{"formula": "Co2In2IrSc5", "sg": "P4/mbm, No. 127", "xc": "r2SCAN", "total magnetic moment per atom [μB/atom]": 0.00}
{"formula": "AgCrSe2", "sg": "P-3m1, No. 164", "xc": "r2SCAN", "total magnetic moment per atom [μB/atom]": 0.75, "experiment": "AgCrSe2 (hexagonal delafossite-type, polar R3m): saturation moment per atom = 0.7 μB (single crystal, in a saturating field, pulsed-field magnetization)"}